With PBEsol, we obtain for Fe2CoMn3 in P2/m (-1% biaxial strain in the (010) plane) a volume of 10.0 Å3/atom. With MACE-MPA-0 (machine-learned potential), we obtain for tricopper phosphide in Pm-3m a volume of 20.8 Å3/atom. When Cu3P (P63cm) is measured, the volume is 12.48 Å³/atom (diffraction). With PBEsol, we obtain for InBPSb in P3m1 (-1.2% uniaxial strain along [1-100]) a volume of 21.3 Å3/atom. Calculations on RbAgSiH6 in P312 with HSE06 yield a volume of 14.2 Å3/atom.